First-principles data

rev-vdW-DF2 run on TiMo2TaS8 (P-6m2), -0.8% uniaxial strain along [1-100] finished: volume = 18 Å³/atom
GGA-PBEsol run on Y3Ni2AuAl3 (P-62m) finished: volume = 19 Å³/atom
r2SCAN+D3(BJ) run on C8H6BrN3O2 (P-1), +2.4% biaxial strain in the (001) plane finished: volume = 11 Å³/atom [experiment: unstrained C8H6BrN3O2 (P-1): volume = 11.27 Å³/atom (298 K, diffraction)]
EAM (force field) run on TiCuAg₃Al (Amm2, No. 38) finished: volume = 17 Å³/atom
GGA-PBEsol run on Ge₄SnS₂Se₃ (R3̄m, No. 166) finished: volume = 21 Å³/atom
SG4 run on NbGaO₂ (R3̄m, No. 166) finished: volume = 12 Å³/atom
PET-OMat-S (machine-learned potential) run on ZrCo₆Ge₄Si₂ (P6̄m2, No. 187), +2% equibiaxial strain in (0001) finished: volume = 13 Å³/atom
GGA-PBEsol run on SrSbVO5 (P-1), -1% biaxial strain in the (100) plane finished: volume = 15 Å³/atom
r2SCAN meta-GGA run on hafnium(III) nitride (P6̄2m, No. 189), -1.5% equibiaxial strain in (0001) finished: volume = 12 Å³/atom [experiment: unstrained HfN (Fm-3m): volume = 11.53 Å³/atom (diffraction)]
GGA-PBEsol run on KBaP (F4̄3m, No. 216), -1.2% equibiaxial strain in (110) finished: volume = 35 Å³/atom
GGA-PBEsol run on La₃Zn₂N₃P₂ (I4/mmm, No. 139) finished: volume = 17 Å³/atom
r2SCAN meta-GGA run on Ta₈Nb₂VMo (I4/mmm, No. 139) finished: volume = 17 Å³/atom
r2SCAN meta-GGA run on Pt₁₆BiAs (C2/m, No. 12) finished: volume = 16 Å³/atom
HSE06 hybrid DFT run on LiZnCdGaSe₄ (I4̄, No. 82) finished: volume = 25 Å³/atom
HSE06 hybrid DFT run on Sc2InGaN4 (Ima2), at 2.5 GPa finished: volume = 14 Å³/atom
GGA-PBEsol run on MnCo₄MgAl₂ (Pmmm, No. 47) finished: volume = 12 Å³/atom